When C<sub>2</sub>N<sub>2</sub> (Pbca, no. 61) (+1% (001) biaxial strain) is calculated with PET-OMat-S+D3(BJ) (machine-learned potential), the atomic volume is 18.2 Å³ per atom.

We ran r2SCAN meta-GGA on PtGeNiSi3 (Pm) (on the lattice of PtPdNiSi3) and found that its mean density of states in a window of roughly ±0.4 eV centred on E<sub>F</sub> is 0.289 states/eV per atom.

We ran r2SCAN meta-GGA on ZrSi<sub>5</sub>C<sub>6</sub> (P-4m2, no. 115) and found that its CBM effective mass is 0.89 m₀.

We ran AM05 on Zn<sub>3</sub>SSe<sub>2</sub> (P3m1, no. 156) and found that its hole conductivity effective mass (directional harmonic mean) is 0.325 m₀.

When ZrSi<sub>2</sub> (P6<sub>2</sub>22, no. 180) is calculated with r²SCAN+SOC, the mean density of states in a window of roughly ±0.2 eV centred on E<sub>F</sub> is 0.387 states/eV per atom.

We ran PET-OMat-S (machine-learned potential) on CaSn<sub>2</sub>Te<sub>3</sub> (P-3m1, no. 164) and found that its bulk modulus K is 39 GPa.

When Sc<sub>2</sub>GeBr<sub>2</sub> (R-3m, no. 166) is calculated with rev-vdW-DF2, the atomic volume is 24.4 Å³ per atom.

When RbAu<sub>2</sub>PSe<sub>4</sub> (I222, no. 23) is calculated with HSE06 hybrid DFT, the unit cell dimension a is 6.437 angstrom, the unit-cell parameter b is 8.527 angstrom, the c lattice constant is 9.014 angstrom, the ρ is 5.546 g/cm³, the average nearest-neighbor distance is 2.464 angstrom and the minimum first-shell distance around Se is 2.233 angstrom.

We ran optB88-vdW on CaPdSi<sub>2</sub>Ge (I4mm, no. 107) and found that its mean density of states in a window of roughly ±0.2 eV centred on E<sub>F</sub> is 0.327 states/eV per atom.

We ran r²SCAN+rVV10 on Mg<sub>3</sub>MnO<sub>4</sub> (Cmmm, no. 65) and found that its CBM effective mass is 0.35 m₀.

When MgAl2PbO6 (P-3m1) is calculated with rev-vdW-DF2, the atomic volume is 11.6 Å³ per atom.

We ran MACE-MPA-0 (machine-learned potential) on CdZn4Se3Te2 (Cm) and found that its formation enthalpy is -0.59 eV per atom.

We ran r2SCAN meta-GGA on KAlSe<sub>2</sub> (I4/mcm, no. 140) (+2.4% (001) biaxial strain) and found that its optical absorption threshold at 10 per micron is 4.411 eV, its optical reflectance for 589 nm light is 14.94 %, its RI at 589 nm is 2.260, its k (589 nm) is 0.000, its RI at 193 nm is 2.648 and its k (193 nm) is 1.903.

We ran HSE06 hybrid DFT on CrIn (Fd-3m, no. 227) and found that its calculated energy band gap is 0.00 eV.

We ran DD-r²SCANH on Cs<sub>2</sub>RbAsF<sub>6</sub> (Fm-3m, no. 225) (+2.4% (110) biaxial strain) and found that its calculated minimum direct energy gap is 8.073 eV.

When GaSbO<sub>4</sub> (P2/c, no. 13) is calculated with DFT (PBEsol), the CBM effective mass is 0.19 m₀.

We ran HSE06 hybrid DFT on CoPt<sub>5</sub> (Amm2, no. 38) and found that its calculated energy band gap is 0.00 eV.

We ran r2SCAN meta-GGA on LiScBi<sub>2</sub>O<sub>6</sub> (R3, no. 146) and found that its CBM effective mass is 0.52 m₀.

In experiments on C6H8O2 (C2/c), the volume is 9.31 Å³/atom (150 K, diffraction). We ran rVV10 on C<sub>6</sub>H<sub>8</sub>O<sub>2</sub> (C2/c, no. 15) (remark: doubtful: two programs disagree under rVV10) and found that its atomic volume is 8.8 Å³ per atom.

When Ca<sub>2</sub>Cu<sub>3</sub>PdGe<sub>2</sub>P<sub>2</sub> (C2, no. 5) is calculated with r2SCAN meta-GGA, the minimum first-shell distance around Cu is 2.368 angstrom and the first-shell Cu bond distance (max.) is 2.467 angstrom.

When Lu<sub>3</sub>AlTe<sub>6</sub> (R-3, no. 148) is calculated with r2SCAN meta-GGA, the atomic volume is 31.4 Å³ per atom.

We ran DFT (PBEsol) on Ta<sub>5</sub>Ni (P6<sub>3</sub>/mmc, no. 194) and found that its unit cell dimension a is 5.321 angstrom, its c lattice constant is 8.280 angstrom, its ρ is 15.76 g/cm³ and its average nearest-neighbor distance is 2.720 angstrom.

We ran DFT (PBEsol) on CoCu<sub>2</sub>Pt<sub>2</sub>Pd<sub>4</sub> (Imm2, no. 44) and found that its ρ is 13.54 g/cm³, its average nearest-neighbor distance is 2.604 angstrom, its unit cell dimension a is 3.815 angstrom, its unit-cell parameter b is 8.051 angstrom, its c lattice constant is 7.998 angstrom and its average nearest-neighbor distance at the 12-coordinate Co site is 2.646 angstrom.

We ran SCAN on LiNbIrAl (F-43m, no. 216) and found that its calculated energy band gap is 0.20 eV.